With the Bethe-Salpeter equation (on r2SCAN's bands), we obtain for MoO$_2$Cl$_2$·H$_2$O (#31) a first bright exciton's total oscillator strength of 0.21 per nm³, an exciton singlet–triplet splitting of 319.4 meV, an oscillator strength of the first bright exciton along its strongest polarization direction of 0.6 per nm³, a BSE binding energy of the lowest singlet exciton of 1.368 eV, a first bright exciton energy above S$_1$ of 241 meV and an energy difference ΔE between the first non-dark singlet state and the lowest singlet state of 104 meV. With PBEsol, Reuss's bound at 300 K, we obtain for NaTmTl$_4$Pb$_2$ (#139) a PBEsol-calculated K$_{Reuss}$ at 300 K of 40 GPa. With hybrid DFT (HSE06), we obtain for Cd2As3I (C2/c) a theoretical minimum direct band gap of 1.84 eV. Calculations on Ni$_2$InSbO$_6$ (#146) with derived from r2SCAN+U and from harmonic phonons (PBEsol) yield a harmonic volumetric specific heat at 298 K calculated with PBEsol of 2.93 MJ/(m³·K). Calculations on NaGaTeS (#9) with DFT (r2SCAN) yield a high-frequency dielectric constant of 5.57. Calculations on La2I3Cl3 (P-6) with HSE06 with spin-orbit coupling yield a valence-band-edge valley splitting calculated with HSE06 of 0.000 meV. Calculations on InGaSe2S (Cc) with DFT (r2SCAN) yield a magnetic moment of 0.00 μB/atom. With DFT (r2SCAN), we obtain for PtS (P42/mmc) a high-frequency dielectric constant of 12.83, a wavenumber of the lowest optical phonon at the Γ point of 109 cm⁻¹ and a highest zone-centre phonon wavenumber with the longitudinal-optical (LO) correction of 474 cm⁻¹. With DFT (r2SCAN), we obtain for PdAgH (#160) a magnetic moment of 0.00 μB/atom. With r2SCAN+rVV10, we obtain for Tl$_5$Se$_2$Cl (#130) a highest hole effective mass in any crystal direction of 0.37 mₑ, a splitting between the top two valence bands at the VBM of 0.54 eV, a smallest splitting between the lowest and next conduction bands near the conduction band minimum of 0.12 eV, a minimum splitting between the top two valence bands near the VBM of 0.45 eV, a splitting between the spin-up and spin-down conduction band minima of 0.00 eV and an energy separation between the VBM and the opposite-spin valence band edge of 0.00 eV. Calculations on TlHF$_2$ (#140) with DFT (r2SCAN) yield an enthalpy of formation of -1.83 eV atom⁻¹. Calculations on Tl$_2$MnVBr$_6$ (#14) with r2SCAN+U+rVV10 yield a largest local moment of 4.55 μ_B, a saturation magnetization of 0.33 T and an energy change from FM to the most stable non-FM ordering of 3 meV per magnetic atom. Calculations on Sn2SbTe (P4/mmm) with DFT (PBEsol) yield a crystal density of 6.88 g cm⁻³ and an electronic density of states at the Fermi level N(E$_F$) of 0.55 per eV per atom. With DFT (r2SCAN), we obtain for Sm3Ga5SnO14 (P3) (temperature: 300) a κ$_L$,c(300 K) from DFT (r2SCAN) + phonon BTE of 2.02 W m⁻¹ K⁻¹. With DFT (PBEsol), we obtain for KNb$_3$O$_7$ (#119) a crystal density of 5.35 g cm⁻³ and an electronic density of states at the Fermi level N(E$_F$) of 0.15 per eV per atom. Calculations on Rb2LiVO4 (Cmc21) with DFT (r2SCAN) yield a crystal density of 3.61 g cm⁻³, an energy above the lowest-energy combination of other phases of -21 meV atom⁻¹ and an atomisation energy per atom of 4.83 eV atom⁻¹. When CsSbF6 (R-3) is measured, the refractive index is 1.406 (powder, at 589 nm, along c, grain immersion in white light). Calculations on cesium hexafluoroantimonate (CsSbF$_6$) (#148) with r2SCAN, of the electrons alone, at long wavelengths yield an index of refraction of 1.426 and a n$_{max}$ − n$_{min}$ of 0.012. With r2SCAN+rVV10, we obtain for Rb2CuRhCl6 (P-3m1) (remark: without LO-TO splitting) a highest Γ-point phonon frequency of 307 cm⁻¹. Calculations on MgCu2-type BaPt$_2$ with time-dependent r2SCAN yield an energy of the dominant peak in the electron energy-loss spectrum from time-dependent DFT of 28.6 eV. Calculations on SrBe3P3 (P42mc) with DFT (r2SCAN) yield a magnetic moment of 0.00 μB/atom. Calculations on Zr$_{12}$IrSb$_3$ (#1) with DFT (r2SCAN) yield a mean atomic volume of 22.7 Å³/atom. With DFT-LDA, we obtain for Th$_2$SnON (#119) a mean atomic volume of 20.7 Å³/atom. Calculations on La$_3$ZrSb$_2$ (#115) with DFT (r2SCAN) yield a mean atomic volume of 31.1 Å³/atom. With DFT (r2SCAN), we obtain for Ti4MoSb (P4/mmm) a magnetic moment of 0.00 μB/atom. Calculations on Mg$_2$RhP (#225) with DFT (r2SCAN) yield an enthalpy of formation of -0.28 eV atom⁻¹. Experimentally, KAlSi2O6 (I41/a) has a refractive index of 1.508 (at 589 nm) and a size of the birefringence of 0.001 (leucite, at 589 nm, approximate). Calculations on low leucite (KAlSi$_2$O$_6$) with r2SCAN, of the electrons alone, at long wavelengths yield an index of refraction of 1.514 and a n$_{max}$ − n$_{min}$ of 0.003. Calculations on K$_2$InSb$_2$ (#63) with r2SCAN+rVV10 yield a mean atomic volume of 37.7 Å³/atom. Calculations on ScCu4P2 (P42/mnm) with a learned potential, quasi-harmonic to first order, on a structure that the potential relaxed and DFT didn't yield a mean linear thermal expansivity at 300 K calculated with a machine-learned force field (MLFF) of 14.7 ppm/°C, a mean linear thermal expansion coefficient from 300 to 1000 K predicted by a machine-learning potential of 15.6 ppm/°C, an average Grüneisen parameter at 300 K from a machine-learning potential of 2.07, a thermal pressure coefficient at 300 K from a machine-learning potential of 5.89 MPa/K, a linear thermal expansion coefficient along the a axis at 300 K from a machine-learning potential of 14.3 ppm/°C and a b-axis CTE at 300 K (ML potential) of 14.3 ppm/°C. Calculations on BaPbSi$_2$O$_6$ (#225) with hybrid DFT (HSE06) yield a high-frequency dielectric constant of 4.69, a wavenumber of the lowest optical phonon at the Γ point of -125 cm⁻¹ and a highest zone-centre phonon wavenumber with the longitudinal-optical (LO) correction of 737 cm⁻¹. Calculations on LiNbN$_2$ (#62) with DFT (r2SCAN) yield an enthalpy of formation of -1.14 eV atom⁻¹. Experiment gives Sb2Te3 (R-3m) a formation enthalpy of -56.49 kJ/mol (273 K, metal solution calorimetry). Calculations on rhombohedral Sb2Te3 (R-3m) with vdW-DF3-opt2 yield an enthalpy of formation of -0.12 eV atom⁻¹. Calculations on ZnAu$_2$BrCl$_3$ (#46) with r2SCAN+rVV10 yield a mean atomic volume of 25.9 Å³/atom.